DFT results

At the r2SCAN meta-GGA level, Bi$_2$Sb$_4$Te$_9$ (space group P3m1) shows a calculated largest gap near E$_F$ of 0.433 eV and a calculated ε(lowest unoccupied) − ε(highest occupied) of 0.433 eV.
According to SCAN0, a W dopant on a Mo site (site 1 of 2) in Mo$_2$O$_9$Zn$_3$ (space group P2$_1$/m) (1 in every 4 substituted) has a calculated largest gap near E$_F$ of 5.478 eV and a calculated ε(lowest unoccupied) − ε(highest occupied) of 5.478 eV.
At the r²SCAN0 level, a Te dopant on a S site (site 1 of 4) in ordered Ga$_{0.625}$Al$_{0.375}$Se$_{0.5}$S$_{0.5}$ (space group P3m1) (1 in every 12 substituted) shows a calculated largest gap near E$_F$ of 2.435 eV and a calculated ε(lowest unoccupied) − ε(highest occupied) of 2.435 eV.
At the SOGGA level, Ag2O3 (space group Fdd2) shows a calculated largest gap near E$_F$ of 0.389 eV and a calculated ε(lowest unoccupied) − ε(highest occupied) of 0.389 eV.
According to DFT (PBEsol), a Ge dopant on an As site in WZ aluminium arsenide (1 in every 24 substituted) has a calculated largest gap near E$_F$ of 1.512 eV and a calculated ε(lowest unoccupied) − ε(highest occupied) of 0.000 eV. Experiment gives undoped AlAs (F-43m) a band gap of 2.2 eV (298 K).
At the HSE06 hybrid DFT level, a Pt dopant on an Ir site in IrO$_4$Rb$_3$ (space group I4/mmm) (1 in every 4 substituted) shows a calculated largest gap near E$_F$ of 1.558 eV, a calculated ε(lowest unoccupied) − ε(highest occupied) of 1.558 eV and a largest local magnetic moment (spin contribution) of 1.105 Bohr magnetons.
At the DFT-LDA level, dicalcium stannate (space group Imma) shows a calculated largest gap near E$_F$ of 2.020 eV and a calculated ε(lowest unoccupied) − ε(highest occupied) of 2.020 eV. In experiments on Ca2SnO4 (Pbam), the band gap is 5.05 eV.
At the HSE06 hybrid DFT level, a Pb dopant on a Cu site in stannite Cu$_2$HgS$_4$Sn (1 in every 8 substituted) shows a calculated largest gap near E$_F$ of 0.616 eV and a calculated ε(lowest unoccupied) − ε(highest occupied) of 0.000 eV. In experiments on undoped Cu2HgS4Sn (I-42m), the band gap is 0.83 eV (powder, UV/Vis/NIR diffuse reflectance).
At the HSE06 hybrid DFT level, a neutral Li vacancy in K$_2$Li$_2$O$_4$Pb (space group C2/m) (simulation box of 27 atoms) shows a calculated largest gap near E$_F$ of 1.681 eV, a calculated ε(lowest unoccupied) − ε(highest occupied) of 1.594 eV, a total magnetization of the cell of 1 Bohr magnetons and a largest local magnetic moment (spin contribution) of 0.816 Bohr magnetons.
At the SCAN+rVV10 level, a Na dopant on a La site (site 1 of 2) in La$_2$O$_9$W$_2$ (space group P-1) (1 in every 4 substituted) (remark: doubtful: the run may have ended in a false, metastable or unconverged electronic or spin state) shows a calculated largest gap near E$_F$ of 3.630 eV and a calculated ε(lowest unoccupied) − ε(highest occupied) of 0.000 eV.
According to DFT-LDA, a Pd dopant on a Rh site in BrRhTe (space group P3m1) (1 in every 9 substituted) has a calculated largest gap near E$_F$ of 0.434 eV and a calculated ε(lowest unoccupied) − ε(highest occupied) of 0.000 eV.
At the HSE06 hybrid DFT level, magnesium dicarbide (space group P4$_2$/mnm) shows a calculated largest gap near E$_F$ of 3.793 eV and a calculated ε(lowest unoccupied) − ε(highest occupied) of 3.793 eV.
According to r²SCAN+D3(BJ), an As dopant on a Se site in ordered Cd$_{0.25}$Zn$_{0.75}$S$_{0.75}$Se$_{0.25}$ (space group Pmm2) (1 in every 4 substituted) has a calculated largest gap near E$_F$ of 1.558 eV and a calculated ε(lowest unoccupied) − ε(highest occupied) of 0.000 eV.
At the HSE06 hybrid DFT level, wolframite indium orthotantalate shows a calculated largest gap near E$_F$ of 5.322 eV and a calculated ε(lowest unoccupied) − ε(highest occupied) of 5.322 eV.
According to HSE06 hybrid DFT, a Cd dopant on a Zn site (site 3 of 6) in ordered ZnS$_{0.125}$Se$_{0.875}$ (space group P1) (1 in every 24 substituted) has a calculated largest gap near E$_F$ of 2.388 eV and a calculated ε(lowest unoccupied) − ε(highest occupied) of 2.388 eV.
At the HSE06 hybrid DFT level, zinc molybdenum oxide (space group P2/c) shows a calculated largest gap near E$_F$ of 3.562 eV and a calculated ε(lowest unoccupied) − ε(highest occupied) of 3.562 eV. When it is measured, the band gap is 3.22 eV (wolframite).
According to rVV10, AlAsIn$_5$P$_5$ (space group Cm) has a calculated largest gap near E$_F$ of 0.560 eV and a calculated ε(lowest unoccupied) − ε(highest occupied) of 0.560 eV.
According to HISS, ClIOPb$_2$ (space group C2/m) has a calculated largest gap near E$_F$ of 3.129 eV and a calculated ε(lowest unoccupied) − ε(highest occupied) of 3.129 eV.
According to RS-DDH, GaMg$_2$N$_4$Sb (space group Pmn2$_1$) has a calculated largest gap near E$_F$ of 2.941 eV and a calculated ε(lowest unoccupied) − ε(highest occupied) of 2.941 eV.
At the HSE06 hybrid DFT level, S$_5$SeZn$_6$ (space group P1) shows a calculated largest gap near E$_F$ of 2.781 eV and a calculated ε(lowest unoccupied) − ε(highest occupied) of 2.781 eV.
At the DFT (PBEsol) level, a Zr dopant on a Zn site in zinc carbodiimide (space group C2) (1 in every 8 substituted) (remark: doubtful: the cell isn't fully relaxed) shows a calculated largest gap near E$_F$ of 1.241 eV and a calculated ε(lowest unoccupied) − ε(highest occupied) of 1.241 eV. When undoped ZnCN2 (I-42d) is measured, the band gap is 4.32 eV (indirect gap).
According to HSE06 hybrid DFT, a F dopant on an O site in FeC$_6$N$_6$H$_8$O$_2$ (space group C2/m) (1 in every 4 substituted) (remark: doubtful) has a calculated largest gap near E$_F$ of 1.337 eV.
According to HSE06 hybrid DFT, a Li dopant on a Zn site in O$_{12}$Si$_3$WZn$_3$ (space group R3) (1 in every 6 substituted) has a calculated largest gap near E$_F$ of 2.621 eV, a calculated ε(lowest unoccupied) − ε(highest occupied) of 2.317 eV, a total magnetization of the cell of 1 Bohr magnetons and a largest local magnetic moment (spin contribution) of 0.762 Bohr magnetons.
According to HSE06 hybrid DFT, SrBi2O6 (space group P-31m) has a calculated largest gap near E$_F$ of 2.760 eV and a calculated ε(lowest unoccupied) − ε(highest occupied) of 2.760 eV. In the lab, it shows an optical gap of 2.0 eV (diffuse reflectance).
According to r²SCANh, CdSe$_6$Sn$_5$ (space group C2/m) has a calculated largest gap near E$_F$ of 0.598 eV and a calculated ε(lowest unoccupied) − ε(highest occupied) of 0.598 eV.
According to HSE06 hybrid DFT, a neutral Zn antisite on the Mg site (site 1 of 2) in Mg$_2$SSe$_5$Zn$_4$ (space group P3m1) (simulation box of 48 atoms) has a calculated largest gap near E$_F$ of 2.645 eV and a calculated ε(lowest unoccupied) − ε(highest occupied) of 2.645 eV.
According to r2SCAN meta-GGA, a Pb dopant on a Ga site (site 2 of 3) in Ga$_3$In$_2$N$_6$Sc (space group P3m1) (doped with 8.33% lead) (remark: doubtful) has a calculated largest gap near E$_F$ of 0.523 eV.
According to DSH, a Ni dopant on a W site in tetragonal tungstic oxide (space group P4/ncc) (doped with 12.5% nickel) (remark: doubtful: the cells may differ in a second way, such as a distortion that only some of them made, so their differences needn't come from the stated change) has a calculated largest gap near E$_F$ of 1.352 eV, a calculated ε(lowest unoccupied) − ε(highest occupied) of 1.352 eV and a largest local magnetic moment (spin contribution) of 1.272 Bohr magnetons. Experimentally, undoped WO3 (P21/c) has a band gap of 2.7 eV.
At the HSE06 hybrid DFT level, a Nb dopant on a Si site (site 2 of 4) in silicon dioxide (space group P1) (doped with 5% niobium) shows a calculated largest gap near E$_F$ of 3.943 eV, a calculated ε(lowest unoccupied) − ε(highest occupied) of 2.756 eV and a total magnetization of the cell of 1 Bohr magnetons. When undoped SiO2 (amorphous, fused silica) is measured, the band gap is 9.0 eV (298 K).
According to HSE06 hybrid DFT, a neutral Li interstitial in GeO$_8$TiZr$_2$ (space group Imm2) (simulation box of 36 atoms) has a calculated largest gap near E$_F$ of 3.741 eV and a calculated ε(lowest unoccupied) − ε(highest occupied) of 0.000 eV.
According to r²SCAN+D3(BJ), a neutral Cd antisite on the Mg site (site 2 of 2) in ordered Mg$_{0.25}$Cd$_{0.5}$Zn$_{0.25}$O (space group P3m1) (simulation box of 48 atoms) has a calculated largest gap near E$_F$ of 0.222 eV and a calculated ε(lowest unoccupied) − ε(highest occupied) of 0.222 eV.
According to DD-PBE0+SOC, a neutral Zn antisite on the Te site in Cu$_2$GeS$_3$TeZn (space group Cm) (simulation box of 32 atoms) has a calculated largest gap near E$_F$ of 0.527 eV and a calculated ε(lowest unoccupied) − ε(highest occupied) of 0.527 eV.